GFN1-xTB (tight binding) predicts that orthorhombic SnSi3 (Pmmn) ((010) biaxial strain, ε_∥ = -2.25%, ε_⊥ = 0) has a lowest optical phonon frequency at Γ (imaginary shown as negative) of 44.32 cm-1.
HISS predicts that monoclinic Ga2Na2S3Se (C2) has a lowest optical phonon frequency at Γ (imaginary shown as negative) of 79.11 cm-1.
DFT (PBEsol) predicts that trigonal Zn5BeSe6 (P3m1) has a lowest optical phonon frequency at Γ (imaginary shown as negative) of 33.64 cm-1, an average high-frequency dielectric constant of 7.016, an average κ_L at 300 K of 13.78 W m⁻¹ K⁻¹, a lattice thermal conductivity κ_⊥ (normal to c) at 300 K of 15.04 W m⁻¹ K⁻¹, a lattice thermal conductivity (κ_xx + κ_yy + κ_zz)/3 at 300 K with one isotope per element of 14.44 W m⁻¹ K⁻¹ and a long-wavelength refractive index n_∞ averaged over polarisation directions of 2.649.
PET-OMat-S (machine-learned potential) gives orthorhombic VTi (Imma) a lowest optical phonon frequency at Γ (imaginary shown as negative) of 97.52 cm-1.
PET-MAD-S 1.6+D3(BJ) (machine-learned potential) predicts that cubic Hg3PbTe4 (P-43m) has a lowest optical phonon frequency at Γ (imaginary shown as negative) of 17.59 cm-1.
r²SCAN+D3(BJ)-ATM gives orthorhombic K3FrI4 (Cmmm) a lowest optical phonon frequency at Γ (imaginary shown as negative) of 23.81 cm-1, an average high-frequency dielectric constant of 2.765 and a long-wavelength refractive index n_∞ averaged over polarisation directions of 1.663.
HSE03 predicts that tetragonal ZnNi2Pd (P4/mmm) has a lowest optical phonon frequency at Γ (imaginary shown as negative) of 131.7 cm-1.
DFT (r2SCAN) predicts that monoclinic HgAgPTe4 (Pc) has a lowest optical phonon frequency at Γ (imaginary shown as negative) of 24.93 cm-1.
HSE03 predicts that trigonal La2CaTe3 (P-3m1) has a lowest optical phonon frequency at Γ (imaginary shown as negative) of 71.18 cm-1.
hybrid DFT (HSE06) gives monoclinic YGaK2O4 (P2/m) (remark: doubtful: two programs disagree under PBEsol) a lowest optical phonon frequency at Γ (imaginary shown as negative) of -51.57 cm-1.
SevenNet-l3i5 (machine-learned potential) gives MgV2Se4 (C2/m) a lowest optical phonon frequency at Γ (imaginary shown as negative) of 84.70 cm-1.
DFT (r2SCAN) gives Sc4AlN5 (Immm) a lowest optical phonon frequency at Γ (imaginary shown as negative) of -97.33 cm-1.
DFT (PBEsol) gives hcp Ag (P63/mmc) (+2.25% shear strain between [0001] and [11-20]) a lowest optical phonon frequency at Γ (imaginary shown as negative) of 67.82 cm-1.
DFT (PBEsol) predicts that CuHg2GaS4 (I-42m) has a lowest optical phonon frequency at Γ (imaginary shown as negative) of 43.13 cm-1.
HSEsol predicts that CuIn (P6/mmm) has a lowest optical phonon frequency at Γ (imaginary shown as negative) of 52.69 cm-1.
DFT (PBEsol) gives tetragonal Cd2ZnLa3 (P4/mmm) a lowest optical phonon frequency at Γ (imaginary shown as negative) of 59.89 cm-1.
PET-OMAD-S (machine-learned potential) predicts that orthorhombic Sn2ZnPb3Te6 (Amm2) has a lowest optical phonon frequency at Γ (imaginary shown as negative) of -79.33 cm-1.
DFT (r2SCAN) predicts that tetragonal HgCuAgSiS4 (I-4) has a lowest optical phonon frequency at Γ (imaginary shown as negative) of 32.36 cm-1.
DFT (r2SCAN) predicts that tetragonal InZn2AgSe4 (I-42m) ((001)-plane biaxial strain: -3%) has a lowest optical phonon frequency at Γ (imaginary shown as negative) of 42.31 cm-1.
DFT (r2SCAN) predicts that rhombohedral lithium hydride (R3m) ((0001)-plane biaxial strain: -1.5%) has a lowest optical phonon frequency at Γ (imaginary shown as negative) of 219.0 cm-1, an average high-frequency dielectric constant of 3.768, a long-wavelength refractive index n_∞ averaged over polarisation directions of 1.941 and an optical anisotropy Δn (n_e − n_o) of 0.026. Experiment gives unstrained LiH (Fm-3m) an electronic permittivity of 3.6 (table mostly at 300 K) and a refractive index of 1.9847 (at 589.2 nm, 298 K, prism refraction).
hybrid DFT (HSE06) gives L12 titanium trialuminide (+1% strain applied along the [110] axis) a lowest optical phonon frequency at Γ (imaginary shown as negative) of 263.0 cm-1.
DFT (PBEsol) gives tetragonal PtCa2SrBa (P4/mmm) a lowest optical phonon frequency at Γ (imaginary shown as negative) of 31.05 cm-1, a ρ_ph(300 K) in the ab plane of 30.24 μΩ-cm, a phonon-limited electrical resistivity ρ_c at 300 K of 40.02 μΩ-cm, an e-ph coupling constant of 0.200 and an electron MFP at 300 K of 9.047 nm.
PET-MAD-S 1.6+D3(BJ) (machine-learned potential) predicts that trigonal Al2BP2As (P3m1) has a lowest optical phonon frequency at Γ (imaginary shown as negative) of 100.8 cm-1.
DFT (r2SCAN) predicts that tetragonal SnGe9 (I-4m2) has a lowest optical phonon frequency at Γ (imaginary shown as negative) of 54.15 cm-1.
r²SCAN+D3(BJ) predicts that Pt3Se4Te2 (P3m1) has a lowest optical phonon frequency at Γ (imaginary shown as negative) of 30.45 cm-1.
DFT (PBEsol) gives tetragonal In3Sc2Ca (P4/mmm) a lowest optical phonon frequency at Γ (imaginary shown as negative) of 73.74 cm-1.
PET-MAD-S 1.6 (machine-learned potential) predicts that trigonal GaTl2La3 (P-3m1) has a lowest optical phonon frequency at Γ (imaginary shown as negative) of 31.69 cm-1.
SevenNet-0 (machine-learned potential) predicts that tetragonal NbTiO4 (I-4m2) (-1% strain applied along the [001] axis) has a lowest optical phonon frequency at Γ (imaginary shown as negative) of 77.31 cm-1.
hybrid DFT (HSE06) gives tetragonal RhIr2V (P4/mmm) ((110)-plane biaxial strain: -2%) a lowest optical phonon frequency at Γ (imaginary shown as negative) of 116.8 cm-1.
hybrid DFT (HSE06) gives monoclinic bismuth orthoniobate (P2/c) a lowest optical phonon frequency at Γ (imaginary shown as negative) of 46.02 cm-1.
DFT (PBEsol) predicts that rhombohedral digallium trisulfide (R-3c) has a lowest optical phonon frequency at Γ (imaginary shown as negative) of 75.63 cm-1, an average κ_L at 300 K of 3.332 W m⁻¹ K⁻¹, a lattice thermal conductivity κ_⊥ (normal to c) at 300 K of 2.846 W m⁻¹ K⁻¹, a κ_L along the c axis at 300 K of 4.305 W m⁻¹ K⁻¹ and a lattice thermal conductivity (κ_xx + κ_yy + κ_zz)/3 at 300 K with one isotope per element of 3.348 W m⁻¹ K⁻¹.
DFT (PBEsol) predicts that tetragonal SnCs2F3Br (I4mm) (remark: doubtful) has a lowest optical phonon frequency at Γ (imaginary shown as negative) of -62.86 cm-1.